Simulation summary

crystal, space group, observed, method, V/N [Å^3/atom]
FeB-type TiSi, Pnma, -, SevenNet-l3i5 (machine-learned potential), 14.9
GeSb2Te4, R3m, -, LDA, 29.8
Mg2STe, Pmn21, -, PET-MAD-S 1.6 (machine-learned potential), 27.6
Li4BrCl3, Pm-3m, -, PET-OMat-S+D3(BJ) (machine-learned potential), 16.9
NiFe, R-3m, NiFe (P4/mmm): volume = 11.49 Å³/atom (diffraction), PBEsol, 10.8
1T-Nb2CS2, P-3m1, volume = 15.82 Å³/atom (diffraction), PBE+D3(BJ), 15.3
GeCSi6, Cm, -, PBEsol, 17.6
Al4BSb5, Imm2, -, SevenNet-0 (machine-learned potential), 27.4
Co2NiSi6, I4/mmm, -, PBEsol, 12.6
CdI2-type MgBr2, -, -, PET-OMat-S+D3(BJ) (machine-learned potential), 26.3
HfZrVRe3, P63mc, -, SevenNet-l3i5 (machine-learned potential), 17.3
TiTaO4, Cmmm, -, MACE-MPA-0 (machine-learned potential), 11.4
SnSi2CGe2, Imm2, -, PBEsol, 19.1
tetradymite-type Bi2Te2Se, R-3m, -, r2SCAN+D3(BJ), 32.9
Cu, Fm-3m, volume = 11.83 Å³/atom (diffraction), r2SCAN+rVV10, 11.3
YScTa2O8, P2, -, r²SCAN, 12.2
PtPdSi2, Pmc21, -, PBE, 15.2
ScInF6, R-3, -, r²SCAN, 15.3
AlBNSb, P-6m2, -, PET-MAD-S 1.6+D3(BJ) (machine-learned potential), 18.3
InScZnO4, R3m, -, SevenNet-l3i5 (machine-learned potential), 13.1
monoclinic HfO2, -, volume = 11.53 Å³/atom (diffraction), SevenNet-l3i5 (machine-learned potential), 11.7
Ga6BiPO14, R3m, -, PBE, 12.1
spinel MgAl2S4, -, MgAl2S4 (Pnma): volume = 19.10 Å³/atom (diffraction), PBE, 19.2
SiSe2, Ibam, volume = 28.28 Å³/atom (diffraction), PBE+D3(BJ), 26.8